Computed values

rhombohedral TiSrF6 (space group R-3m), (11-20)-oriented surface, t_film = 14.3 Å by DFT (PBEsol) (remark: doubtful: this method may have relaxed the cell to another structure than the given one) → computed band gap 4.81 eV
monoclinic Mo3WTa (space group Cm), (010)-oriented surface, t_film = 6.7 Å by r2SCAN meta-GGA → computed band gap 0.00 eV
orthorhombic ZnAu4Ge (space group Fddd), (100)-oriented surface, t_film = 9.4 Å by optPBE-vdW → computed band gap 0.00 eV
cubic SnNiRhHf (space group F-43m), (110)-oriented surface, t_film = 4.5 Å by HSE06 hybrid DFT → computed band gap 0.00 eV
orthorhombic AlAu2Ba6 (space group Fmmm), (100)-oriented surface, t_film = 8.5 Å by HSE06 hybrid DFT → computed band gap 0.00 eV
tetragonal AgCa2 (space group I4/mcm), (101)-oriented surface, t_film = 12.2 Å by r2SCAN meta-GGA → computed band gap 0.00 eV
tetragonal Pd4Te (space group P-421c), (110)-oriented surface, t_film = 15.2 Å by HISS → computed band gap 0.00 eV
trigonal Zn2SrP2 (space group P-3m1), (11-20)-oriented surface, t_film = 8.1 Å by HSE06 hybrid DFT → computed band gap 1.92 eV [experiment: bulk Zn2SrP2 (P-3m1): band gap 1.7 eV (powder, diffuse reflectance)]
orthorhombic IrV5 (space group Cmmm), (100)-oriented surface, t_film = 8.5 Å by HSEsol → computed band gap 0.00 eV
tetragonal Fe8Si (space group I4/mmm) by DFT-LDA → computed band gap 0.00 eV
CaScAuTe3 (space group P21/m) by HISS → computed band gap 0.55 eV
tetragonal MoFeO4Cl (space group P4/nmm), 2D form, number of layers: 1 by optB88-vdW (remark: not the ground state) → computed band gap 0.75 eV
SnTa5, (010)-oriented film, t_film ≈ 14 Å, surface ∥ parent {110}_cubic by HSE06 hybrid DFT → computed band gap 0.00 eV
monoclinic Ti3Nb2C5 (space group C2/m), (100)-oriented surface, t_film = 13.3 Å by HSE06 hybrid DFT → computed band gap 0.00 eV
K2SrCdBi2 (space group P-4m2) by rSCAN → computed band gap 0.40 eV
monoclinic GaCuPt4 (space group C2/m), (100)-oriented surface, t_film = 22.0 Å by HSE06 hybrid DFT → computed band gap 0.00 eV
tetragonal NbTa4C4 (space group I4/m), (001)-oriented surface, t_film = 4.4 Å by HSE06 hybrid DFT → computed band gap 0.00 eV
orthorhombic GaAlNi2Ca (space group F222) by HSE12 → computed band gap 0.00 eV
monoclinic In4Cu2Sr3 (space group C2/m), (110)-oriented surface, t_film = 12.9 Å by HSE06 hybrid DFT → computed band gap 0.00 eV
Na2PtS2 (space group Cmc21), (100) surface, 3.6 Å film by HSE06 hybrid DFT → computed band gap 1.89 eV
orthorhombic NiCo (space group Pnma) by HSE03 → computed band gap 0.00 eV
orthorhombic Al2CuPtRu2 (space group Cmmm), (010)-oriented surface, t_film = 12.6 Å by HSE06 hybrid DFT → computed band gap 0.00 eV
orthorhombic InPt4 (space group Imma) by HISS → computed band gap 0.00 eV
hexagonal NbTe2 (space group P63/mmc) by OFR2 → computed band gap 0.00 eV [experiment: NbTe2 (C2/m): band gap 0 eV (a metal, no gap)]
orthorhombic HgPd2MgLa (space group F222) by HSE06 hybrid DFT → computed band gap 0.00 eV
tetragonal In2ZnLa3 (space group P4/mmm), (110)-oriented surface, t_film = 10.6 Å by HSE06 hybrid DFT → computed band gap 0.00 eV
CsCl-type InLa (space group Pm-3m) by HISS → computed band gap 0.00 eV
cubic RhAsS (space group P213), (001)-oriented surface, t_film = 11.5 Å by DFT (PBEsol) → computed band gap 0.26 eV [experiment: bulk RhAsS (phase not stated): band gap 1.2 eV]
orthorhombic VSe2 (space group Cmce) by PBEsol+DMFT → computed band gap 0.00 eV
tetragonal PdPt2Co (space group P4/mmm), (110)-oriented surface, t_film = 5.7 Å by DFT (PBEsol) → computed band gap 0.00 eV
monoclinic AlAg3 (space group C2/m), (100)-oriented surface, t_film = 10.0 Å by DFT (PBEsol) → computed band gap 0.00 eV
Sr2YSbO6 (space group P21/c), (010) surface, 11.7 Å film by HSE06 hybrid DFT → computed band gap 3.90 eV